Computed values

Task: estimate the DFT (PBE) result for Y2Fe5Ni5 in Amm2 (+2% biaxial strain in the (001) plane).
Answer: volume 14 Å³ per atom

Task: estimate the DFT-LDA result for Zr3HfO8 in Pmm2.
Answer: density 7.471 g/cm³, mean distance to the nearest neighbour 2.067 Å, lattice constant a 3.554 Å, lattice constant b 7.107 Å, lattice constant c 5.105 Å and mean distance from the Hf site to its 4 nearest neighbours 2.058 Å

Task: estimate the DFT (PBE) result for ScGa3C3 in P63/mmc.
Answer: calculated band gap 0.4 eV

Task: estimate the DFT (PBEsol) result for ZrSnSi2O8 in Immm (-4.5% biaxial strain in the (001) plane).
Answer: calculated band gap 3.3 eV

Q: What does DFT (PBEsol) give for HfTiV2N4 in P2/m (+2% biaxial strain in the (001) plane)?
A: The lattice constant a is 5.231 Å, the lattice constant b is 3.065 Å, the lattice constant c is 5.134 Å, the density is 8.271 g/cm³, the mean distance to the nearest neighbour is 2.106 Å and the shortest distance from V to its first shell of neighbours is 2.080 Å.

Q: What does GW (G₀W₀@PBE) give for indium monophosphide (InP) (+1.5% biaxial strain in the (001) plane)?
A: The calculated band gap is 1.0 eV.
In the lab, unstrained InP (zincblende, F-43m) shows a band gap of 1.42 eV.

Q: What does r2SCAN meta-GGA give for TiVSi2 in Pmm2?
A: The volume is 14 Å³ per atom.

Q: What does DFT (PBE) give for HfTi3O8 in P-4m2 (+2.25% shear strain between [110] and [001])?
A: The shear stress is 0.864 GPa.

Q: What does DFT (PBEsol) give for theta-Al2O3 in C2/m (-3% biaxial strain in the (001) plane, other dimensions held)?
A: The hole mass (harmonic mean over directions) is 4.118 m_e and the mean in-plane stress, positive in tension is -14.16 GPa.

Q: What does DFT (PBE) give for Pb5S3Te2 in I-4m2?
A: The volume is 41 Å³ per atom.

Task: estimate the DFT (PBEsol) result for Pb2ZrNbO6 in P4/mmm (+2% uniaxial strain along [001]).
Answer: density of states within about 0.2 eV of the Fermi level 0.331 states/eV per atom, energy relative to the unstrained cell 4.333 meV/atom and uniaxial stress, positive in tension 5.063 GPa

Task: estimate the r2SCAN meta-GGA result for barium zinc fluoride (BaZnF4) in Cmc2_1 (+1% uniaxial strain along [100], other dimensions held).
Answer: calculated band gap 5.4 eV

Q: What does GFN1-xTB (tight binding) give for B20 CoSi in P213 (+1% biaxial strain in the (111) plane)?
A: The energy relative to the unstrained cell is 1.953 meV/atom and the mean in-plane stress, positive in tension is 2.695 GPa.

Q: What does PW91 give for cobalt metal (Co) in Fm-3m?
A: The density of states within about 0.2 eV of the Fermi level is 1.190 states/eV per atom, the mean Fermi velocity is 3.693 10⁵ m/s, the spin polarisation near the Fermi level is -73.74 % and the largest spin moment on one atom is 1.717 μB.
Experimentally, Co (cubic close-packed (fcc), nanocrystalline, Fm-3m) has an ordered moment of 1.8 μB (film, 21.6 nm, for Co, 300 K, SQUID magnetometry).

Task: estimate the DFT (PBEsol) result for CoNiGeSi in Pmn2_1.
Answer: density of states within about 0.2 eV of the Fermi level 0.353 states/eV per atom

Task: estimate the DFT (PBE) result for 3C-SiC in F-43m.
Answer: density 3.170 g/cm³, mean distance to the nearest neighbour 1.896 Å, lattice constant a 4.380 Å and shortest distance from Si to another atom 1.896 Å
In experiments on SiC (F-43m), the density is 3.21 g/cm³ (β, cubic, theoretical) and a = 4.35 Å (fcc).